Benchmark for C9H6CoN6O2 (C2/m)

Volume. Calculations give 10.43 Å³/atom with r²SCAN+rVV10. In the lab it is 10.87 Å³/atom (200 K, diffraction).